RbK4As2 (space group R-3m)
functional: r2SCAN+rVV10
density: 2.57 g/cm³
energy above competing phases: 34 meV/atom
cohesive energy: 1.97 eV/atom

ordered ZrMnIn0.5Ga0.5 (space group #63)
functional: DFT-r2SCAN
largest atomic moment: 3.57 μB
magnetisation: 0.00 T
size of the spin polarisation at Fermi level: 0.0 %
lead of parallel spins over the best other order: -35 meV per magnetic atom

Li2MnSn (space group F-43m)
functional: DFT-r2SCAN
net magnetic moment: 0.00 μB per atom

Ba2FeWO6 (space group #99)
functional: DFT-HSE06
calculated band gap: 2.05 eV

iron oxyfluoride (FeOF) (space group #127)
functional: r2SCAN+U
density: 3.64 g/cm³
energy above competing phases: 172 meV/atom
experiment: FeOF (rutile, P42/mnm): density = 4.56 g/cm³ (X-ray density, X-ray cell)

WBr2Cl4 (space group #2)
functional: HSEsol
calculated least direct gap: 2.06 eV
density: 3.93 g/cm³
energy above competing phases: 2 meV/atom

calcium silicon nitride (CaSiN2) (space group #122)
functional: an optimally tuned hybrid (PBE-based)
calculated excess of the least direct gap over the band gap, by the optimally tuned hybrid: 0.18 eV
tuned share of exact exchange at short range: 24.4 %
spread of the Wannier function that it's tuned on: 1.62 Å²

RbSrF3 (space group Pm-3m)
functional: DFT-HSE06
calculated least direct gap: 7.80 eV

AgAlSiO4 (space group #82)
functional: DFT-PBE
density: 3.88 g/cm³
energy above competing phases: 36 meV/atom
cohesive energy: 5.55 eV/atom

GaOSe (space group #4)
functional: r2SCAN+rVV10
density: 4.39 g/cm³
energy above competing phases: 121 meV/atom
cohesive energy: 4.13 eV/atom

BeBrF (space group #62)
functional: r2SCAN+rVV10
exfoliation energy: 10.7 meV/Å²
depth of a free layer's highest filled level below the vacuum's: 7.87 eV
net moment of a free layer: 0 μB per nm²
calculated excess of a free layer's least direct gap over its band gap: 0.29 eV
calculated excess of a free layer's band gap over the crystal's: 0.27 eV

BaF2 (space group P4/nmm), compare: structure
functional: DFT-PBE
volume in PBE: 18.81 Å³ per atom
formation energy in PBE: -3.816 eV per atom
experiment: BaF2 (Fm-3m): volume = 19.86 Å³/atom (diffraction), formation enthalpy = -1209 kJ/mol (298 K)

YCoN2 (space group #123)
functional: DFT-r2SCAN
remark: the magnetic order is undecided
largest atomic moment: 1.49 μB
magnetisation: 0.00 T
size of the spin polarisation at Fermi level: 0.0 %
lead of parallel spins over the best other order: -1.4 meV per magnetic atom

SrLaNi4Pt6 (space group #191)
functional: DFT-r2SCAN
density: 13.39 g/cm³
energy above competing phases: 14 meV/atom
cohesive energy: 5.48 eV/atom
states at Fermi level: 0.67 per eV per atom

NaInTe2 (space group #72)
functional: r2SCAN+rVV10
formation energy: -0.73 eV per atom

La3CO2I3 (space group #2)
functional: DFT-r2SCAN
density: 5.35 g/cm³
energy above competing phases: 26 meV/atom
cohesive energy: 5.60 eV/atom

MnPdF4 (space group #65)
functional: DFT-HSE06
calculated band gap: 2.53 eV

PbBiSe2F (space group #62)
functional: r2SCAN+rVV10
net magnetic moment: 0.00 μB per atom

K2ZnPdF6 (space group #225)
functional: DFT-r2SCAN
volume: 14.4 Å³ per atom

PbPoS3 (space group #62)
functional: r2SCAN+rVV10
density: 6.57 g/cm³
energy above competing phases: -65 meV/atom
cohesive energy: 3.29 eV/atom

RbFeZnP2 (space group #66), transition: Néel
functional: r2SCAN fit to orders
Curie-Weiss temperature by the fit to orders: -1328 K
magnon bandwidth by the fit to orders: 414 meV
magnon speed by the fit to orders: 163.9 km/s

Li2Mn5F12 (space group #12)
functional: DFT-PBE
calculated band gap: 2.07 eV

zincochromite (zinc chromite)
functional: r2SCAN+U
rise of pressure for each kelvin at fixed volume and 300 K by r2SCAN+U: 2.90 MPa/K

LiMnS2 (space group C2/m)
functional: DFT-r2SCAN
formation energy: -1.16 eV per atom

TlTa(BO3)2 (space group #167)
functional: DFT-r2SCAN
formation energy: -2.54 eV per atom

CsLaS2 (space group R-3m)
functional: HSEsol
calculated band gap: 3.21 eV

dibromogermane (GeH2Br2) (space group #15)
functional: r2SCAN+D4
density: 3.24 g/cm³
energy above competing phases: 26 meV/atom

La7Pt3 (space group P63mc)
functional: DFT-r2SCAN
net magnetic moment: 0.00 μB per atom

AgHgF3 (space group R3c)
functional: DFT-HSE06
calculated least direct gap: 1.65 eV

Y3Ir2Pt2Ga4 (space group #71)
functional: DFT-PBE
formation energy: -0.87 eV per atom

CrGeS3 (space group #148)
functional: DFT-PBE
formation energy: -0.47 eV per atom

Zr2B2P (space group P-6m2)
functional: DFT-r2SCAN
bulk modulus: 191 GPa